CdTe (cadmium telluride) (uniaxially strained by +2.4% along [110], zero transverse strain) was studied in PBE, where its mh* (harmonic average over directions) equals 0.200 m_0, its strain-induced change in total energy equals 3.298 meV atom⁻¹ and its uniaxial tensile stress (negative in compression) equals 1.321 GPa. In experiments on unstrained CdTe (F-43m), the hole mass is 0.72 mₑ (of the heavy hole).